Simulation summary

Q: What does r²SCAN give for Sm$_{2}$W$_{2}$C$_{3}$ in C2/m?
A: The ΔH$_{f}$ is -0.35 eV atom⁻¹.

Q: What does r²SCAN give for BaCaTi$_{2}$O$_{6}$ in Fm$\bar{3}$m?
A: The ΔH$_{f}$ is -3.37 eV atom⁻¹.

Task: estimate the r²SCAN+U result for the (001) surface of NdCrO3 in Pnma.
Answer: surface energy 1.75 J m-2

Task: estimate the G0W0 from r²SCAN result for Cs$_{2}$Li$_{2}$P$_{2}$Se$_{6}$ in C2/m (start: r²SCAN).
Answer: lowest direct E$_{g}$^QP (G0W0 from r2SCAN) 3.53 eV and lowest direct bandgap relative to the fundamental bandgap (one-shot GW from r2SCAN) 0.14 eV

Q: What does a calculation of effective masses (r²SCAN on HSE06's structure, without spin-orbit coupling) give for Zn$_{3}$BeSe$_{4}$ in P$\bar{4}$3m?
A: The energy separation between the CBM and the opposite-spin conduction band edge is 0.00 eV, the vertical energy gap from the conduction band edge to the next band up is 0.95 eV, the minimum energy spacing between the highest and second-highest valence bands near the band edge is 0.00 eV, the m$_{h}$* along the lightest direction is 0.76 m_0, the highest hole effective mass in any crystal direction is 0.76 m_0 and the depth of the highest opposite-spin valence state below the valence band maximum is 0.00 eV.

Q: What does r²SCAN give for Hf$_{3}$Cu$_{4}$Ge$_{2}$ in P$\bar{6}$2m?
A: The magnetic moment is 0.00 Bohr magnetons per atom.

Task: estimate the the study of a defect (r²SCAN, against HSE06's band edges) result for an interstitial cobalt atom in bismutocolumbite (bismuth orthoniobate).
Answer: defect formation energy for a midgap Fermi level, minimized over the allowed atomic chemical potentials -0.30 eV and interstitial formation energy at mid-gap (elemental reference) -0.31 eV

Task: estimate the r²SCAN result for Ti$_{6}$In$_{2}$O in C2/m.
Answer: shear modulus μ 59 GPa and Young's modulus of elasticity 151 GPa

Q: What does r²SCAN give for 6H-perovskite Ba$_{3}$InRu$_{2}$O$_{9}$?
A: The cell volume per atom is 14.1 Å^3/atom.
Measurements on it find a volume of 14.11 Å³/atom (diffraction).

Q: What does r²SCAN give for MgSc2Si2O8 in P21/c?
A: The shear modulus μ is 65 GPa and the Young's modulus of elasticity is 165 GPa.

Task: estimate the r²SCAN result for Fe$_{4}$RhAl$_{2}$ in R$\bar{3}$m.
Answer: ΔH$_{f}$ -0.36 eV atom⁻¹

Q: What does r²SCAN+rVV10 give for ScGeTe$_{3}$(0001) in R$\bar{3}$?
A: The semilocal ionization energy is 5.59 eV and the semilocal EA is 4.89 eV.

Q: What does r²SCAN give for Ba$_{4}$Ag$_{3}$In in Pmm2?
A: The bulk modulus K is 23 GPa.

Q: What does r²SCAN give for Cs$_{2}$LiPSe$_{4}$ in Fddd?
A: The cell volume per atom is 34.7 Å^3/atom.

Task: estimate the LDA result for CsCl-type ZrZn.
Answer: bulk modulus K 128 GPa

Task: estimate the HSE06 result for Sr$_{3}$CaHf$_{4}$O$_{12}$ in P4/mmm.
Answer: theoretical band-gap energy 5.34 eV

Task: estimate the r²SCAN+rVV10 result for HoCuTeS in P3m1.
Answer: cell volume per atom 23.8 Å^3/atom

Q: What does r²SCAN give for LiPbI$_{3}$ (lithium lead triiodide) in P2$_{1}$/m?
A: The shear modulus μ is 5 GPa and the Young's modulus of elasticity is 13 GPa.

Q: What does r²SCAN give for Sc$_{3}$CoGa$_{3}$(20$\bar{1}$) in C2/m (remark: on (20−1), O next to Sc, H to Co and Sc)?
A: The energy barrier for H$_{2}$O dissociation from the molecularly adsorbed state (r²SCAN) is 0.31 eV, the dissociative chemisorption energy of H$_{2}$O with fragments on neighbouring sites at the r²SCAN level is -1.96 eV and the r²SCAN transition state energy for dissociative chemisorption of H$_{2}$O is -0.669 eV.

Task: estimate the r²SCAN result for AgCd2InS4 in I-42m.
Answer: ΔH$_{f}$ -0.69 eV atom⁻¹

Q: What does r²SCAN give for Ir$_{32}$N in P$\bar{4}$3m (spin polarisation off)?
A: The mass density is 22.02 g/cm³, the E$_{coh}$ per atom is 6.97 eV atom⁻¹ and the DOS(E$_{F}$) is 0.819 per eV per atom.

Q: What does rev-vdW-DF2 give for LaIn$_{2}$Te$_{4}$ in R$\bar{3}$m?
A: The magnetic moment is 0.00 Bohr magnetons per atom.

Q: What does r²SCAN+rVV10 give for the (110) surface of MgCdZn2Se4 in I-42m (remark: from the mean of two faces 0.3 eV apart)?
A: The semilocal EA is 4.21 eV and the semilocal ionization energy is 6.12 eV.

Task: estimate the the study of a defect (r²SCAN+rVV10, against HSE06's band edges) result for tin substituting for tellurium in TeSe$_{3}$O in P1.
Answer: defect formation energy for a midgap Fermi level, minimized over the allowed atomic chemical potentials 1.40 eV